Simulation summary

Task: estimate the r2SCAN meta-GGA result for Cr₂Ga₃Si (#63).
Answer: theoretical density 6.05 g cm⁻³, E_hull (compound itself excluded from the hull) 80 meV/atom, atomization energy per atom 3.43 eV atom⁻¹ and D(EF) 0.36 per eV per atom

Q: What does r²SCAN+rVV10 give for TaNb₂Se₅ (#11)?
A: The formation energy is -1.01 eV atom⁻¹.

Task: estimate the the RPA on a reaction (on r²SCAN's orbitals) result for HfNiH₃ (#63) (reaction: emptying_H2).
Answer: RPA mean reaction energy for full H₂ release 0.47 eV per molecule

Q: What does r2SCAN meta-GGA give for the Ruddlesden–Popper Sr₃Fe₂O₅F₂ (001) surface?
A: The surface energy per unit area is 0.53 J/m².

Q: What does r2SCAN meta-GGA give for SrGa₂GeN₄ (#4)?
A: The volume per atom is 13.3 A^3/atom.

Task: estimate the r²SCAN+rVV10 result for B2O2S (Cm).
Answer: modulus of rigidity (G) 11 GPa and modulus of elasticity in tension 27 GPa

Q: What does HSE06 hybrid DFT give for Cs₈TeSe₃ (#6)?
A: The calculated direct gap Eg^dir is 2.68 eV.

Q: What does r2SCAN meta-GGA give for Ag₄Cu₅O₁₀ (#12)?
A: The volume per atom is 12.0 A^3/atom.

Task: estimate the HSE06 hybrid DFT result for LiCuO2 (Fd-3m).
Answer: calculated direct gap Eg^dir 2.51 eV, theoretical density 5.02 g cm⁻³ and E_hull (compound itself excluded from the hull) 57 meV/atom

Q: What does r²SCAN+rVV10 give for WBi (#10)?
A: The calculated energy gap is 0.00 eV.

Q: What does r2SCAN meta-GGA give for Pt2WO5 (P1)?
A: The volume per atom is 13.5 A^3/atom.

Experimentally, BiOF (P4/nmm) has a band gap of 3.4 eV.
Q: What does DD-RSH-CAM with spin-orbit coupling give for BiOF (P213)?
A: The calculated energy gap is 4.57 eV.

Q: What does r2SCAN meta-GGA give for HfW2O6 (P21/c)?
A: The theoretical density is 10.23 g cm⁻³, the E_hull (compound itself excluded from the hull) is 23 meV/atom, the atomization energy per atom is 7.02 eV atom⁻¹ and the D(EF) is 0.09 per eV per atom.

Q: What does r²SCAN+U give for Gd₂Ni₂O₅ (#26)?
A: The formation energy is -2.48 eV atom⁻¹.

Q: What does r²SCAN+rVV10 give for the (100) surface of cristobalite-type BPO4 (I-4)?
A: The surface energy per unit area is 0.97 J/m².

Task: estimate the r²SCAN+rVV10 result for FeScAlCrTe₆ (#2).
Answer: formation energy -0.56 eV atom⁻¹

Q: What does r²SCAN+U give for NiSeO₃ (#62)?
A: The theoretical density is 5.59 g cm⁻³ and the E_hull (compound itself excluded from the hull) is 17 meV/atom.

Task: estimate the r2SCAN meta-GGA result for the Zr₅Os₃C (104) surface (#123).
Answer: E_vac − EF 4.22 eV

Task: estimate the r²SCAN+rVV10 result for FeP₃N₆ (#72).
Answer: site magnetic moment (max.) 2.61 μB, net magnetization 0.00 T and ferromagnetic stabilization energy relative to the lowest competing magnetic order -6 meV per magnetic atom

As measured, Y2Mn2O7 (Fd-3m) has a saturation moment per atom of 0.4818 μB (powder, 5 K, magnetization versus field).
Task: estimate the r²SCAN+U result for Y₂Mn₂O₇ (#227).
Answer: magnetization M 0.55 μB/atom

Q: What does r2SCAN meta-GGA give for the Hf₄VC₃P₂ (101̄4) surface (#164)?
A: The surface energy per unit area is 1.74 J/m².

Task: estimate the r²SCAN+rVV10 result for TlAcS2 (P4/mmm).
Answer: calculated energy gap 0.18 eV

Task: estimate the r2SCAN meta-GGA result for MgZrN₂ (#166).
Answer: incompressibility 190 GPa

Q: What does r²SCAN+D4 give for SbAs (#166)?
A: The volume per atom is 28.1 A^3/atom.

Q: What does optB86b-vdW give for MgZnScAlSe₅ (#160)?
A: The theoretical density is 4.22 g cm⁻³ and the E_hull (compound itself excluded from the hull) is 100 meV/atom.

Task: estimate the r2SCAN meta-GGA result for Ga₅Ge₂ (#61).
Answer: formation energy 0.02 eV atom⁻¹

Q: What does r2SCAN meta-GGA give for Cu₂GeO₅ (#1)?
A: The magnetization M is 0.00 μB/atom.

Task: estimate the r²SCAN+U result for V3Tc2O10 (P42/mnm).
Answer: volume per atom 10.3 A^3/atom

Task: estimate the HSEsol result for CsLi₃TiS₄ (#215).
Answer: calculated direct gap Eg^dir 4.25 eV, calculated energy gap including spin-orbit interaction 3.91 eV, theoretical density 2.23 g cm⁻³ and E_hull (compound itself excluded from the hull) 57 meV/atom

Q: What does r²SCAN+DMFT at 600 K with a fixed double counting give for ZrRh₄In₃ (#139)?
A: The proportion of states on the magnetic ions at the poorer edge of the DMFT band gap, defined as 0 if the gap is absent or set by a broad band is 0.00 %.

Q: What does r²SCAN+U give for NiPd₂O₃ (#131)?
A: The formation energy is -0.73 eV atom⁻¹.

Task: estimate the r²SCAN+rVV10 result for RuSbTe₄ (#12).
Answer: magnetization M 0.00 μB/atom